crystal, symmetry, system, method, remark, result, observed
Nb3B4, "Immm, #71", -, HSE03, -, theoretical VBM–CBM gap 0.00 eV, "band gap 0 eV (metallic, no gap)"
barium zinc oxysulfide, "P6_3mc, #186", -, SevenNet-l3i5 (machine-learned potential), -, mean atomic volume 22.2 Å³ per atom, "BaZnOS (Cmcm): volume 19.47 Å³/atom (240 K, diffraction)"
AlAu2, "Fm-3m, #225", -, HISS, -, average DOS within approximately ±0.2 eV of the Fermi level 0.282 states/eV per atom; average Fermi velocity 15.69 10⁵ m/s, -
MgLaAsO, "P4/nmm, #129", -, PBEsol, -, bulk modulus B 68 GPa, -
CuMo, "Pmma, #51", -, PBEsol, -, mean atomic volume 13.4 Å³ per atom, -
Ca3PdAg2, P4/mmm, -, PBEsol, -, formation enthalpy -0.41 eV atom⁻¹, -
Zn2Au2YSr, "C2/m, #12", -, HSE06, -, theoretical VBM–CBM gap 0.00 eV, -
GeAs4STe6, "P-3m1, #164", -, r²SCAN+rVV10, without LO-TO splitting, ω_max(Γ) 236 cm-1, -
VWRhPt, Pmmm, +4.5% shear strain between [100] and [001], HSEsol, -, wavenumber of the lowest-lying optical phonon at the Brillouin zone centre (negative if imaginary) 110.7 cm-1, -
ZnCdSr, "P4/nmm, #129", -, PBEsol, -, formation enthalpy -0.22 eV atom⁻¹, -
SrCd2Br5Cl, Cm, -, r²SCAN, -, formation enthalpy -1.64 eV atom⁻¹, -
Co2ZrLaSi2, "P-3m1, #164", "(0001) biaxial strain, ε = -1%", r²SCAN, -, theoretical VBM–CBM gap 0.00 eV, -
ZrHfSb, "C2/c, #15", -, PBEsol, "doubtful: differences from other cells or methods may come from unequal k-meshes, smearings or other settings", largest normal-mode wavenumber at the simulation cell's Brillouin-zone center 253.1 cm-1, -
GaIn2Hf, "I-4m2, #119", -, HISS, -, average DOS within approximately ±0.2 eV of the Fermi level 0.249 states/eV per atom; average Fermi velocity 9.090 10⁵ m/s; Hill-averaged shear modulus G_H 54.48 GPa; modulus of elasticity (Hill average) 137.4 GPa; C11 149.9 GPa; C12 95.30 GPa, -
AgAuCa2, "P4/mmm, #123", -, r²SCAN, without LO-TO splitting, ω_max(Γ) 197 cm-1, -
4H-tin disulfide, -, "+0.75% shear, axes [1-100] and [11-20]", r²SCAN+D3(BJ), -, wavenumber of the lowest-lying optical phonon at the Brillouin zone centre (negative if imaginary) 26.15 cm-1, -
Al4C2SSe, "I-4, #82", "+3.6% shear, axes [100] and [001]", LDA, -, theoretical minimum direct band gap 1.295 eV, -
YZrTaO6, P42nm, -, r²SCAN+rVV10, -, hole conductivity effective mass (directional harmonic mean) 2.255 m0, -
LiKGeCl6, "F-43m, #216", -, vdW-DF, -, formation enthalpy -1.58 eV atom⁻¹, -
Ag2CuZn, P4mm, -, OFR2, -, mean atomic volume 14.6 Å³ per atom, -
YRb3I6, "R-3, #148", -, PET-MAD-S 1.6 (machine-learned potential), -, wavenumber of the lowest-lying optical phonon at the Brillouin zone centre (negative if imaginary) 31.03 cm-1, -
SnHgAg2STe3, "Cm, #8", at a pressure of 4 GPa, PET-OMat-S (machine-learned potential), without LO-TO splitting, ω_max(Γ) 312 cm-1, -
cubic BAs, F-43m, -1% biaxial strain in the (110) plane, GFN1-xTB (tight binding), -, wavenumber of the lowest-lying optical phonon at the Brillouin zone centre (negative if imaginary) 711.2 cm-1, -
GaK2H5, "P4/mmm, #123", in the K2AlH5 lattice, HSE06, -, average nearest-neighbor distance 2.013 Å; mean bond length between the Ga site and its 6 nearest neighbours 1.771 Å, -